According to DFT-PBEsol, InGa₅P₃As₃ (space group Pm, No. 6) (-4.5% uniaxial strain along [100]) has a longest distance from Ga to its first shell of neighbours of 2.457 Å and a mean transverse strain of 1.174 %. At the DFT (LDA) level, AlB₅N₆ (space group Amm2, No. 38) (at 4.5 GPa) shows a mean electron mass of 0.47 m_e. At the DFT-PBEsol level, a sheet of TiMoTe₄ (-2% uniaxial strain along a shortest lattice vector) shows a calculated band gap of 0.00 eV. According to PBE+D4, Ca₄SbB₃O₁₀ (space group Cm, No. 8) (remark: doubtful) has a hole mass (harmonic mean over directions) of 6.512 m_e. At the PET-OMat-S+D3(BJ) (machine-learned potential) level, Zr₃SiO₈ (space group P2/m, No. 10) shows a volume of 11.6 Å³/atom. At the DFT (LDA) level, HfTa₂C₃ (space group Immm, No. 71) (-0.5% biaxial strain in the (001) plane) shows a density of states within about 0.2 eV of the Fermi level of 0.273 states/eV per atom, an energy relative to the unstrained cell of 1.438 meV/atom and a mean in-plane stress, positive in tension of -3.611 GPa. According to PET-OMat-S (machine-learned potential), CoCu (space group C2/m, No. 12) (R-3m order) has an energy relative to the Cm order of 13.66 meV/atom. At the DFT-PBEsol level, WAsBr (space group P-6m2, No. 187) (remark: doubtful: it includes the strain energy of another functional's geometry) shows an energy of formation of 0.17 eV/atom. In the lab, Mg0.25Zn0.75O (alloy, wurtzite, P63mc) shows a band gap of 3.8 eV (film, 300 K, optical absorption). At the DFT-PBE level, MgZn₃O₄ (space group I-42m, No. 121) (-3% biaxial strain in the (100) plane) shows a calculated band gap of 1.27 eV. According to PET-OMat-S (machine-learned potential), Pb3SSeTe (space group P3m1) has a bulk modulus of 43 GPa. According to DFT-PBEsol, Sr₂ZrRuO₆ (space group I4/m, No. 87) has a volume of 12.8 Å³/atom. According to PET-OMat-S (machine-learned potential), InGaP₂ (space group P3m1, No. 156) (on the lattice of InGaAs2) has a shear modulus (Hill average) of 33.07 GPa, a Young's modulus (Hill average) of 74.29 GPa, an elastic constant C11 of 78.58 GPa, an elastic constant C12 of 14.27 GPa, an elastic constant C13 of 3.91 GPa and an elastic constant C33 of 94.60 GPa. According to DFT-PBE, CuZnGaSb₂ (space group Pmmm, No. 47) has a density of 6.660 g/cm³, a mean distance to the nearest neighbour of 2.727 Å, a lattice constant a of 3.080 Å, a lattice constant b of 4.034 Å, a lattice constant c of 8.871 Å and a mean distance from the Ga site to its 4 nearest neighbours of 2.854 Å. According to DFT-PBE, WP2 (space group Cmc21) (-1.2% biaxial strain in the (001) plane) has a longest distance from W to its first shell of neighbours of 2.501 Å and a strain normal to the (001) plane of 0.859 %. At the DFT-r2SCAN level, wolframite nickel(II) tungstate (remark: doubtful) shows a hole mass (harmonic mean over directions) of 1.641 m_e. At the DFT-PBEsol level, MnCoB₂ (space group Pmn2₁, No. 31) (+1% uniaxial strain along [100]) shows a density of states within about 0.2 eV of the Fermi level of 0.511 states/eV per atom, a spin polarisation near the Fermi level of -48.68 %, a largest spin moment on one atom of 1.656 μB, an energy relative to the unstrained cell of 0.866 meV/atom and a uniaxial stress, positive in tension of 3.633 GPa. At the DFT-PBEsol level, ferroferric oxide (space group Fd-3m, No. 227) (remark: not the ground state) shows a calculated band gap of 0.00 eV. In the lab, K2WO4 (monoclinic, C2/m) shows a density of 4.208 g/cm³. According to DFT-PBE, K2WO4 (space group Fd-3m) has a density of 4.228 g/cm³, a mean distance to the nearest neighbour of 2.073 Å, a lattice constant a of 10.08 Å and a mean distance from the K site to its 6 nearest neighbours of 2.760 Å. According to PBE+D3, CuSn₄As₃ (space group P-6m2, No. 187) (remark: doubtful: it includes the strain energy of another functional's geometry) has an energy of formation of 0.15 eV/atom. At the DFT-PBEsol level, Si₅Ge₃Sn₂ (space group R3m, No. 160) (+2.4% uniaxial strain along [0001]) shows a density of states within about 0.2 eV of the Fermi level of 0.076 states/eV per atom, an energy relative to the unstrained cell of 5.480 meV/atom and a uniaxial stress, positive in tension of 3.146 GPa. According to PBE0@PBE, NaLiC₂ (space group C2/c, No. 15) (-1.5% biaxial strain in the (001) plane) has a calculated band gap of 5.43 eV. According to PBE+U, GeMnFe₃O₇ (space group P6₃, No. 173) has a lattice constant a of 8.043 Å and a lattice constant c of 4.969 Å. At the SevenNet-l3i5+D3(BJ) (machine-learned potential) level, KLiSbNbO₆ (space group R3, No. 146) shows an energy of formation of -2.05 eV/atom. According to PBE+D3(BJ), Sn₃SiO₈ (space group Immm, No. 71) (Imm2 order) has a calculated band gap of 1.37 eV.